rVV10 gives RuTeF (space group P3m1) an E_form of -0.58 eV per atom.
WC predicts that L12 AlNi3 (remark: doubtful: the smearing may have much effect on the result) has a spin polarization ratio near the Fermi energy of -33.05 % and a maximum site-projected spin moment of 0.234 μB. In experiments on it, the ordered moment is 0.075 μB (cubic Cu3Au type (L1_2), for Ni, magnetisation).
PBEsol predicts that BaSr5SO3Te2 (space group Cm) has a softest optical mode frequency at q = 0 (negative if unstable) of 38.40 1/cm.
rSCAN gives ordered Sn0.25Si0.75 (space group Pmma) (uniaxial strain ε = -2% along [001]) a DOS near EF (about ±0.2 eV) of 0.092 states/eV per atom.